DFT results

[PBE0] cesium silver indium chloride double perovskite, on the r2SCAN+rVV10 structure: calculated band gap = 3.1 eV
[r²SCAN0] Cs2Sb (space group Pnma): average volume per atom = 49 Å^3/atom; vs observed: volume = 46.27 Å³/atom (diffraction)
[MS2] tantalum aluminum carbide (Ta4AlC3) (space group P6_3/mmc): rigidity modulus μ of the isotropic aggregate = 162 GPa, polycrystalline Young's modulus E = 400 GPa, isotropic transverse contraction ratio = 0.234, stiffness matrix element C11 = 468 GPa, stiffness matrix element C12 = 158 GPa, stiffness matrix element C13 = 155 GPa; vs observed: shear modulus = 132 GPa, Young's modulus = 324 GPa, Poisson's ratio = 0.23 (β)
[r²SCAN+D4] FeSi-type OsSi (space group P213): cell length a = 4.744 Å; vs observed: a = 4.729 Å (cubic FeSi type, 300 K)
[r²SCAN+D3] neodymium zirconate (Nd2Zr2O7) (space group Fd-3m): top Γ-point phonon frequency ν_max with the long-range dipole-dipole (LO-TO) correction = 758 cm⁻¹
[BEEF-vdW] europium diselenide (EuSe2) (space group I4/mcm): spin magnetic moment μ_S on the europium atom = 6.83 Bohr magnetons
[HSEsol] pyrophanite (manganese titanate): calculated minimum direct band gap = 3.61 eV
[vdW-DF2] skutterudite cobalt triarsenide: incompressibility = 81 GPa; vs observed: bulk modulus = 101 GPa (skutterudite)
[PET-OMat (a learned potential that was trained on PBE), at its own relaxed structure and not DFT's] sodium metasilicate (Na2SiO3) (space group Cmc2_1): formation energy from the elements = -2.4 eV atom⁻¹; vs observed: formation enthalpy = -2.6859 eV/atom (298 K)
[SCAN] antiferroelectric potassium cyanide: rigidity modulus μ of the isotropic aggregate = 6.78 GPa, polycrystalline Young's modulus E = 18.1 GPa, isotropic transverse contraction ratio = 0.333
[revTPSS] dipotassium tungstate (K2WO4) (space group C2/m): calculated minimum direct band gap = 4.99 eV
[r²SCAN+D3] NaI (space group Fm-3m) (remark: without LO-TO splitting): top zone-centre optical mode = 126 cm⁻¹; vs observed: NaI (Fm-3m): highest zone-centre phonon = 115 cm⁻¹ (film, far-infrared transmission)
[PBE+D3] GdAgGe (space group P-62m): spin magnetic moment μ_S on the gadolinium atom = 6.98 Bohr magnetons
[r²SCAN] barium lanthanum indium sulfide (BaLa2In2S7) (space group Pbam): calculated minimum direct band gap = 1.75 eV
[HSE06] rock-salt potassium iodide: rigidity modulus μ of the isotropic aggregate = 5.96 GPa, polycrystalline Young's modulus E = 15.2 GPa, isotropic transverse contraction ratio = 0.270, stiffness matrix element C11 = 25.4 GPa, stiffness matrix element C12 = 3.8 GPa, stiffness matrix element C13 = 3.8 GPa; vs observed: shear modulus = 6.21 GPa, Young's modulus = 15 GPa (polycrystal, 298 K), Poisson's ratio = 0.3, C11 = 27.1 GPa (ultrasonic pulse technique), C12 = 4.5 GPa (NaCl type, single crystal, 298 K)
[RPBE] cesium cadmium telluride (Cs2Cd3Te4) (space group Ibam): cell length a = 7.089 Å, lattice parameter b = 13.719 Å, unit-cell edge length c = 16.375 Å; vs observed: a = 6.667, b = 13.01, c = 15.39 Å (diffraction, on the paper's own axes)